Simulation summary

With LDA, we obtain for MnCoZn2 [I4/mmm] (at 6 gigapascals) a density of states within about 0.2 eV of the Fermi energy of 0.514 states/eV per atom, a mean Fermi speed of 4.404 10⁵ m/s, a spin polarization near the Fermi level of -38.75 % and a largest local magnetic moment (spin contribution) of 3.374 μ_B.
With HSE, we obtain for CsIrF6 [R-3m] a largest local magnetic moment (spin contribution) of 1.401 μ_B.
With rMS-RPBEl, we obtain for Y2Pt3Pd3 [Pmmm] ((001) biaxial strain, ε = +1%) a density of states within about 0.2 eV of the Fermi energy of 0.755 states/eV per atom, a strain energy of 2.077 meV per atom and an avg. in-plane stress (+ = tension) of 1.933 GPa.
Calculations on Al3GaO4 [C2] (+1% biaxial strain in the (001) plane) with r²SCAN yield a strong-absorption edge at α = 10 × 10⁴ cm⁻¹ of 3.015 eV, a reflectivity R(λ = 589 nm) of 13.61 %, a refractive index at 589 nm of 2.169, an optical extinction coefficient at a wavelength of 589 nm of 0.000, a refractive index at 193 nm of 1.917 and an optical extinction coefficient at a wavelength of 193 nm of 0.705.
With GGA-PBEsol, we obtain for Ti5In3 [Cmmm] (lattice fixed to that of Ti5Mg3) a density of states within about 0.2 eV of the Fermi energy of 1.150 states/eV per atom, a modulus of rigidity (Hill average) of 53.55 GPa, a Young's modulus (Voigt–Reuss–Hill average) of 138.6 GPa, a Poisson's ratio (Voigt–Reuss–Hill average) of 0.294, a polycrystalline longitudinal sound velocity of 5.218 km/s and a polycrystalline shear wave velocity of 2.817 km/s.
With GGA-PBEsol, we obtain for Rh4AgCu [Amm2] a volume of 13.8 A^3/atom.
Calculations on HgMg2Te3 [Imm2] with MN15 yield a calculated electronic band gap of 2.93 eV.
With HSEsol+SOC, we obtain for MoIrSi [Pnma] a calculated electronic band gap of 0.00 eV.
With HSE, we obtain for MnPdP [P-62m] (120° spin structure) a calculated electronic band gap of 0.00 eV.
With GGA-PBEsol, we obtain for Sr2ZrPtO6 [I4/m] a calculated electronic band gap of 1.62 eV.
Calculations on CuAg3Mo2Te8 [F222] ((010) biaxial strain, ε = +2%) with r²SCAN+rVV10 yield a strain energy of 4.610 meV per atom and an avg. in-plane stress (+ = tension) of 1.195 GPa.
Calculations on Ga3Al2As5 [I-4m2] (uniaxially strained by +3% along [100]) with TPSS yield a volume of 23.6 A^3/atom.
With GGA-PBEsol, we obtain for RuCoAg2Al6 [P3m1] ((10-10) biaxial strain, ε = -3.6%) a density of states within about 0.2 eV of the Fermi energy of 0.351 states/eV per atom, a strain energy of 32.86 meV per atom and an avg. in-plane stress (+ = tension) of -9.588 GPa.
With HSE06+D3, we obtain for RuBi4Br2 [I4/m] a volumetric mass density of 8.172 g cm⁻³, an average nearest-neighbor distance of 2.848 Å, an a-axis length of 11.50 Å, a cell parameter along the c axis of 6.745 Å and an average nearest-neighbor distance at the 2-coordinate Br site of 2.979 Å.
Calculations on Cu2ZnGeSTe3 [Cm] with r²SCAN yield an a-axis length of 8.229 Å, a length of lattice vector b of 8.303 Å, a cell parameter along the c axis of 7.084 Å, a volumetric mass density of 5.692 g cm⁻³, an average nearest-neighbor distance of 2.403 Å and an interaxial angle β in the conventional cell of 125.0 °.
Calculations on CrFe2AuN [P4/mmm] with GGA-PBEsol yield an elastic stiffness constant C13 of 145.6 GPa, an elastic stiffness constant C33 of 408.7 GPa, an elastic stiffness constant C44 of 97.48 GPa, a largest local magnetic moment (spin contribution) of 2.235 μ_B, a Poisson's ratio (Voigt–Reuss–Hill average) of 0.301 and a polycrystalline longitudinal sound velocity of 5.703 km/s.
Calculations on LaSc2O4 [Cmcm] with r²SCAN yield a density of states within about 0.4 eV of the Fermi energy of 0.263 states/eV per atom, a modulus of rigidity (Hill average) of 88.63 GPa, a Young's modulus (Voigt–Reuss–Hill average) of 226.6 GPa, a Poisson's ratio (Voigt–Reuss–Hill average) of 0.278, a polycrystalline longitudinal sound velocity of 7.272 km/s and a polycrystalline shear wave velocity of 4.030 km/s.
Calculations on L12 Fe3Ge (+2% strain along [001], no Poisson relaxation) with GGA-PBEsol yield a total magnetic moment per atom of 1.57 Bohr magnetons per atom. In the lab, unstrained Fe3Ge (Pm-3m) shows a net moment of 1.65 μB/atom (by magnetisation measurements).
Calculations on YAu4Ag2 [I4/mmm] with r²SCAN yield a density of states within about 0.2 eV of the Fermi energy of 0.471 states/eV per atom.
With SevenNet-l3i5 (machine-learned potential), we obtain for Al2LiAgO4 [P-6m2] a volume of 10.7 A^3/atom.
Calculations on Sr2Ga2Bi [Cmmm] ((001) biaxial strain, ε = +1%) with MACE-MPA-0 (machine-learned potential) yield a volume of 30.4 A^3/atom.
With DSH, we obtain for Hf3SnS7Se [P3m1] a calculated direct band gap of 2.342 eV.
With r²SCAN, we obtain for CaLaPt2Ni6B2 [P6/mmm] ((0001) biaxial strain, ε = +1%) a volume of 13.7 A^3/atom.
Calculations on PbBeZn2Te4 [P3m1] with r²SCAN yield a volume of 30.6 A^3/atom.
With PET-MAD-S 1.6 (machine-learned potential), we obtain for NaAlS2 [R3m] (remark: doubtful: the cell is unstable against strain in DFT) an elastic stiffness constant C11 of 114.3 GPa, an elastic stiffness constant C12 of 35.11 GPa, an elastic stiffness constant C13 of 17.23 GPa, an elastic stiffness constant C33 of 140.2 GPa and an elastic stiffness constant C44 of -21.99 GPa.
With r²SCAN, we obtain for Y4Sb3S [Pmm2] (lattice fixed to that of Y4Sb3Se) an average nearest-neighbor distance of 3.055 Å and an average nearest-neighbor distance at the 6-coordinate S site of 3.038 Å.
With MACE-MPA-0 (machine-learned potential), we obtain for SrZnSi [P-6m2] (lattice fixed to that of LaZnSi) a modulus of rigidity (Hill average) of 37.39 GPa, a Young's modulus (Voigt–Reuss–Hill average) of 93.31 GPa, an elastic stiffness constant C11 of 131.4 GPa, an elastic stiffness constant C12 of 33.63 GPa, an elastic stiffness constant C13 of 39.00 GPa and an elastic stiffness constant C33 of 80.86 GPa.
Calculations on Mg2TaS3 [P-3m1] with SevenNet-0 (machine-learned potential) yield a formation energy of -1.09 eV/atom.
With LDA, we obtain for Pb2MgHgS4 [Pmm2] a formation energy of -0.70 eV/atom.
With r²SCAN, we obtain for LaRuSnSi [P21/m] a volumetric mass density of 7.384 g cm⁻³, an average nearest-neighbor distance of 2.617 Å, an a-axis length of 4.558 Å, a length of lattice vector b of 4.382 Å, a cell parameter along the c axis of 8.935 Å and an interaxial angle β in the conventional cell of 102.9 °.
With AM05, we obtain for CuS2O7 [P-1] (lattice fixed to that of CdS2O7) (remark: doubtful: a missing or small moment may come from starting with too little spin, or none) a calculated electronic band gap of 0.00 eV.
With BEEF-vdW, we obtain for Rb5RhSeO2 [P4/mmm] a bulk modulus B0 of 19 GPa.